How well do first-principles methods describe Sm2O3 (Ia-3)?

Bulk modulus: calculated: DFT-r2SCAN 141 GPa; DFT-PBEsol 141 GPa | measured: 116 GPa (powder, equation of state)
Density: calculated: DFT-PBEsol 7.22 g/cm³; DFT-r2SCAN 7.09 g/cm³; DFT-HSE06 7.11 g/cm³ | measured: 7310 kg/m³, or 7.31 g/cm³ (cubic); 7.255 g/cm³ (cubic)
Formation energy: calculated: DFT-PBEsol -3.479 eV/atom; DFT-r2SCAN -3.729 eV/atom; DFT-HSE06 -3.566 eV/atom | measured: -1827.4 kJ/mol, or -3.7879 eV/atom (formation enthalpy, cubic, 298 K); -1814.4 kJ/mol, or -3.761 eV/atom (formation enthalpy, cubic, 298 K); -1830 kJ/mol, or -3.79 eV/atom (formation enthalpy, C-type cubic (bixbyite), 298 K); -1826 kJ/mol, or -3.785 eV/atom (formation enthalpy, cubic)